{"compound": "CuAuSn", "space_group": "I4/mmm", "system": "(001) surface, 6.4 Å film", "method": "PBEsol", "average nearest-neighbor distance [Å]": 2.718, "vertical distance between the film's topmost and bottommost nuclei [Å]": 3.985, "shortest interatomic distance [Å]": 2.651}
{"compound": "barium calcium tungstate", "space_group": "I4/m", "experiment": "band gap = 3.6 eV (powder, diffuse reflectance)", "method": "HSE06", "calculated largest gap near EF [eV]": 4.412, "calculated E_LUMO − E_HOMO [eV]": 4.412}
{"compound": "Pb3Ba(0001) slab", "space_group": "R-3m", "system": "5.7 Å thick", "method": "PBE", "E_vac − EF [eV]": 2.2}
{"compound": "2H-cuprous aluminate", "system": "neutral vacancy on the Al sublattice, 32-atom supercell", "method": "PBEsol", "average outward breathing displacement of the defect's nearest neighbours [Å]": 0.134, "maximum host-atom displacement Δr_max [Å]": 0.135}